First-principles data

Q: What does SevenNet-0 (machine-learned potential) give for La4N3 (#139)?
A: The elastic constant C44 is 31.32 GPa, the ν_VRH is 0.349, the speed of sound (longitudinal, polycrystalline) is 4.384 km s⁻¹, the polycrystalline shear wave velocity is 2.109 km s⁻¹ and the Debye temperature from elastic constants is 255.0 K.

Task: estimate the mBJ result for GaInO6Sc2 (#164).
Answer: harmonic average of the effective mass of holes over crystal directions 1.093 m_0

Q: What does HSE06 give for GeSn6C (P3m1) (+1.2% biaxial strain in the (0001) plane)?
A: The atomic volume is 29.0 A^3/atom.

Q: What does vdW-DF-C09 give for BaGe3Ir (#107)?
A: The DOS within ~0.2 eV of EF is 0.362 states/eV per atom.

Q: What does PBEsol give for GaAl5P6 (P-4m2) (at 1 GPa)?
A: The lowest q = 0 optical phonon frequency ν_opt (minus sign if imaginary) is 76.44 1/cm, the direction-averaged lattice contribution to the thermal conductivity at room temperature is 42.16 W m⁻¹ K⁻¹, the κL perpendicular to c at room temperature is 47.71 W m⁻¹ K⁻¹, the c-axis κ_lat at room temperature is 31.07 W m⁻¹ K⁻¹ and the average κL at room temperature (isotopically pure) is 42.65 W m⁻¹ K⁻¹.

Task: estimate the HSE06 result for CoMn2Sn (#216) (biaxial ε∥ = -2%, (111) plane).
Answer: theoretical energy band gap 0.00 eV

Q: What does N12 give for WSTe (R3m) (-1.5% biaxial strain in the (0001) plane)?
A: The theoretical Eg^dir is 1.462 eV.

Task: estimate the r2SCAN+rVV10 result for AgPdZn3 (#15).
Answer: DOS within ~0.2 eV of EF 0.268 states/eV per atom

Task: estimate the TPSSh result for Cu2HgSiSeS2Te (Cm) (-0.5% uniaxial strain along [100]).
Answer: theoretical energy band gap 0.99 eV

Q: What does r2SCAN give for CdSSeZn (#25) (biaxial ε∥ = +2.4%, (001) plane)?
A: The a-axis lattice constant is 4.126 Å, the cell parameter along the b axis is 4.177 Å, the cell parameter along the c axis is 5.648 Å, the calculated density is 4.928 g/cm^3, the average nearest-neighbor distance is 2.452 Å and the smallest first-neighbour distance of selenium is 2.474 Å.

Q: What does MACE-MPA-0 (machine-learned potential) give for Au4BiCd2Sb2Sn3 (#121)?
A: The B0 is 62 GPa.

Task: estimate the r2SCAN result for Br6CdNa2Sn (#146) (remark: without LO-TO splitting).
Answer: maximum zone-center phonon frequency (no LO-TO splitting) 155 1/cm

Task: estimate the HSE06 result for P4Sn3 (#215).
Answer: theoretical energy band gap 1.49 eV

Task: estimate the PBEsol result for Au2GaY2 (#65) (remark: without LO-TO splitting).
Answer: maximum zone-center phonon frequency (no LO-TO splitting) 181 1/cm

Q: What does r2SCAN give for Al2As2GaP (#156) (under 2 GPa pressure)?
A: The dilatation ΔV/V is -2.335 %.

Q: What does LDA give for As2Ga2InN (#44)?
A: The DOS within ~0.2 eV of EF is 0.086 states/eV per atom.

Q: What does HSE06 give for Ag2SiTe4Zn (#82)?
A: The theoretical Eg^dir is 1.559 eV and the harmonic average of the effective mass of holes over crystal directions is 0.274 m_0.

Q: What does HSE06 give for CdSe (#136) (under +2.4% shear between [110] and [001])?
A: The theoretical Eg^dir is 1.612 eV, the ΔE vs. the undeformed cell is 0.686 meV/atom and the shear stress τ is 0.301 GPa.
As measured, unstrained CdSe (P63mc) has a band gap of 1.7 eV (bulk).

Q: What does PBEsol give for zinc-blende BP (-2% uniaxial deformation along [110]) (remark: without LO-TO splitting)?
A: The maximum zone-center phonon frequency (no LO-TO splitting) is 832 1/cm.
When unstrained BP (zinc blende, F-43m) is measured, the highest zone-centre phonon is 794 cm⁻¹ (300 K, Raman scattering).

Q: What does PBE0+SOC give for PdRb2S2 (#71) (+1% uniaxial deformation along [100], cell otherwise fixed)?
A: The theoretical Eg^dir is 3.509 eV.

Task: estimate the r2SCAN+rVV10 result for CoO6Pt3 (#65) (under 4 GPa pressure) (remark: not the ground state).
Answer: magnetic moment per atom 0.30 μB/atom

Task: estimate the HISS+SOC result for As2Ga6PSb3 (#156) (constrained to the In6PAs2Sb3 lattice) (remark: doubtful: the gap is so narrow that the bands may be crossed or inverted).
Answer: theoretical Eg^dir 0.024 eV

Q: What does LDA give for CsNO2 (Cm)?
A: The theoretical energy band gap is 2.34 eV.

Q: What does SevenNet-l3i5 (machine-learned potential) give for Ge5SiSn4 (#44)?
A: The B0 is 58 GPa.